Simulation summary

r²SCAN, from the optical spectrum gives monoclinic Sc5Hf2N7 (No. 12) a plasma energy of the free electrons of 5.21 eV.
the Boltzmann equation for a metal (on r²SCAN's electron-phonon coupling, with PBEsol's spin-orbit correction) gives tetragonal TaGeSi (No. 107) (spin-orbit: if heavy) a phonon-limited resistivity at 300 K in r2SCAN, with any correction for spin-orbit coupling of 10.15 μΩ cm, a phonon-limited resistivity at 300 K along the best direction in r2SCAN, with any correction for spin-orbit coupling of 9.10 μΩ cm, a ratio of the highest to the lowest resistivity by direction in r2SCAN, with any correction for spin-orbit coupling of 1.45, a mean free path of electrons at 300 K in r2SCAN, with any correction for spin-orbit coupling of 14.1 nm, a Drude lifetime of the electrons at 300 K in r2SCAN, with any correction for spin-orbit coupling of 14.6 fs and a resistivity at 300 K of a square wire 8 nm wide in r2SCAN, with any correction for spin-orbit coupling of 27.0 μΩ cm.
r²SCAN+rVV10 gives tetragonal ordered Cd0.5Zn0.5Te (No. 122) a shear modulus of 19 GPa and a Young's modulus of 49 GPa.
strained cells' levels (r²SCAN, without spin-orbit coupling) gives monoclinic LiCuCl4 (No. 14) an electrons' deformation potential of 0.4 eV.
r²SCAN+rVV10 gives tetragonal Pb3MgSe2S2 (No. 139) a formation energy of -0.8 eV per atom.
DFT (PBEsol) gives tetragonal Ti4MoCN4 (No. 139) a shear modulus of 200 GPa and a Young's modulus of 495 GPa.
DFT (PBEsol) predicts that trigonal Al2WCN2 (No. 156) (wavelength: 555, thickness: 200) has a least plasma energy over polarisations of 0.03 eV, a ratio of the second-greatest to the greatest of the three principal plasma energies of 1, a reflectance at 555 nm of 21 %, a plasmonic quality −ε1/ε2 at 555 nm of 0.00, a lightness L* of 53 and a redness a* of 3.
DFT (r2SCAN) gives orthorhombic LaGaSnO5 (No. 55) a bulk modulus of 157 GPa.
vdW-DF-cx predicts that 1T-molybdenum ditelluride has a density of 7.82 g/cm³, an energy above competing phases of 174 meV/atom and a states at Fermi level of 0.35 per eV per atom. As measured, MoTe2 (2H (α), P63/mmc) has a density of 7.8 g/cm³.
DFT (r2SCAN) predicts that the (301) surface of Mg5Tl2Ga (I4/mcm) has a surface energy of 0.6 J/m².
r²SCAN+rVV10 gives tetragonal Bi4S5 (No. 87) a volume of 27 Å³ per atom.
DFT (r2SCAN) gives Ca6NiIn (P21/m) a magnetic moment of 0.0 μB per atom.
DFT (r2SCAN) gives SrCdO2 (I41/amd) a volume of 15 Å³ per atom.
r²SCAN+rVV10 predicts that monoclinic LiAg3Si2O6 (No. 4) has a magnetic moment of 0.0 μB per atom.
HSE06 with spin-orbit coupling where it matters, at 300 K gives rhombohedral HgGa2Si6Se2 (No. 166) (carriers: electrons) a density-of-states mass of the electrons in HSE06 of 2.38 mₑ.
AMSET without the carriers' screening of phonons (r²SCAN's bands fitted to HSE06's, with spin-orbit coupling) gives WMoTe4 (Cm) (temperature: 600, bands: hse06, carriers: holes, doping: 19) a mobility of holes at 600 K by AMSET of 122 cm²/(V s), a mobility of holes at 600 K by AMSET along the second-best axis of 176 cm²/(V s), a share of polar phonons in the pure crystal's scattering of holes at 600 K of 72 %, a rate at which polar phonons scatter holes in the pure crystal at 600 K of 14.1 per ps, a mobility with 10¹⁹ holes per cm³ at 600 K by AMSET of 63 cm²/(V s) and a conductivity with 10¹⁹ holes per cm³ at 600 K by AMSET of 102 S/cm.
HSE06 with spin-orbit coupling where it matters, over all directions predicts that rhombohedral ZnInNS (No. 160) has an electron effective mass of 0.14 electron masses.
DFT (r2SCAN) predicts that hexagonal Cu3Sn (No. 194) has a bulk modulus of 125 GPa. In experiments on Cu3Sn (Pmmn), the bulk modulus is 113.8 GPa (ultrasonic pulse-echo).
hybrid DFT (HSE06) gives orthorhombic Na3HTe (No. 62) a computed least direct gap of 3.26 eV.
r²SCAN+rVV10 gives trigonal Ge2TeCl3 (No. 156) a density of 3.99 g/cm³, an energy above competing phases of 159 meV/atom, a cohesive energy of 3.01 eV/atom and a states at Fermi level of 0.28 per eV per atom.
DFT (r2SCAN) gives the (100) facet of cubic Fe3Ni (No. 223) a work function of 4.3 eV.
DFT (PBEsol) predicts that cubic CoNi3H8 (No. 221) has a logarithmic mean energy of the phonons that couple of 37.3 meV and a product of λ and the phonons' mean square energy of 2035 meV².
DFT (r2SCAN) predicts that trigonal Li5Be2Si2 (No. 164) has a density of 1.63 g/cm³, an energy above competing phases of 42 meV/atom, a cohesive energy of 2.94 eV/atom and a states at Fermi level of 0.09 per eV per atom.
Boltzmann equation in PET-MAD, on a structure that the potential relaxed and DFT didn't predicts that monoclinic dibismuth trimolybdenum dodecaoxide (No. 15) (temperature: 300) has a mean width of the phonons, as a share of their frequency, at 300 K by the Boltzmann equation in a learned potential of 9.86 %.
G0W0 with spin-orbit coupling gives BeMoO4 (P3121) a computed band gap of 6.9 eV.
DFT (r2SCAN) predicts that monoclinic Cs4Cu2Cd5S8 (No. 5) has a density of 4.53 g/cm³, an energy above competing phases of 14 meV/atom and a cohesive energy of 3.04 eV/atom.
DFT (r2SCAN) predicts that rhombohedral Hf2Ta4V7 (No. 166) has a computed band gap of 0.0 eV.
hybrid DFT (HSE06) predicts that rhombohedral SrIn2SnO6 (No. 146) has a computed least direct gap of 3.07 eV, a computed band gap with spin-orbit coupling of 2.90 eV, a density of 6.69 g/cm³ and an energy above competing phases of 75 meV/atom.
hybrid DFT (HSE06) predicts that orthorhombic Cu2HgSiSe4 (No. 31) has a computed least direct gap of 1.05 eV and a computed band gap with spin-orbit coupling of 0.99 eV.
DFT (r2SCAN) gives orthorhombic lithium peroxide (No. 58) a volume of 9 Å³ per atom. As measured, Li2O2 (P63/mmc) has a volume of 8.47 Å³/atom (diffraction).
r²SCAN+rVV10 predicts that the (103) surface of ZnIn2GeN4 (I-4) (remark: may be polar) has a surface energy of 2.4 J/m².
r²SCAN's bands fitted to HSE06's (with spin-orbit coupling) gives LuCuZnAsP (P3m1) (temperature: 900, bands: hse06, carriers: electrons, doping: 19) a band gap of the bands used, in HSE06 with spin-orbit coupling of 0.45 eV.